Calculated properties

r2SCAN0 gives LiN₃ in C2/m a calculated lowest direct bandgap of 6.70 eV.
evGW0 predicts that VAgK₂S₄ in Fddd (lattice parameters and atomic positions from r2SCAN+rVV10) has a calculated lowest direct bandgap of 3.15 eV.
PBE+D3 predicts that hcp Dy in P63/mmc has an isotropic shear modulus of 26.2 GPa, a Young's modulus (isotropic average) of 64.9 GPa, an effective isotropic Poisson ratio of 0.239, an elastic tensor component C11 of 73.1 GPa, an elastic tensor component C12 of 20.4 GPa and an elastic tensor component C13 of 25.0 GPa. In experiments on it, the shear modulus is 24.7 GPa (α, hcp, 300 K), the Young's modulus is 63 GPa (293 K), the Poisson's ratio is 0.245 (A3 (hcp)), the C11 is 74 GPa (295 K, measured values compiled by Hearmon), the C12 is 26.16 GPa (hexagonal, single crystal, 298 K) and the C13 is 22.33 GPa (α, hcp, single crystal, 298 K, adiabatic).
AM05 gives L21 AlVMn₂ a ΔEf of -0.31 eV/atom.
HSE06, corrected for spin-orbit coupling predicts that C15 TaCo2 in Fd-3m has a ΔEf of -0.02 eV/atom.
r²SCAN gives W5Si3-type V₅Si₃ an E_coh of 5.28 eV/atom.
HSE06 predicts that B3 AlP has a ΔEf of -0.74 eV/atom. Experiment gives it a formation enthalpy of -164.5 kJ/mol (298 K, relative to white phosphorus).
r²SCAN predicts that half-Heusler SnNiZr in F4̄3m has a calculated energy gap of 0.61 eV. Measurements on it find a band gap of 0.66 eV (half-Heusler, single crystal, ARPES).
HSEsol predicts that monoclinic double perovskite NbYSr₂O₆ has a calculated energy gap of 4.95 eV. As measured, it has a band gap of 3.9 eV (powder, diffuse reflectance).
PBE+D3 gives Au₂Hf in I4/mmm a unit cell dimension a of 3.533 Å and a c lattice constant of 8.719 Å. Experimentally, Au2Hf (I4/mmm) has a = 3.527, c = 8.663 Å (MoSi2 type).
B3LYP gives WCl₄ in C2/m a calculated energy gap of 1.79 eV.
revTPSS gives CeCu2Si2 in I4/mmm a spin magnetic moment μS on the cerium atom of 0.00 Bohr magnetons. Experimentally, it has an ordered moment of 0.1 μB (for Ce, spin-density wave, stoichiometric, approximate, neutron scattering).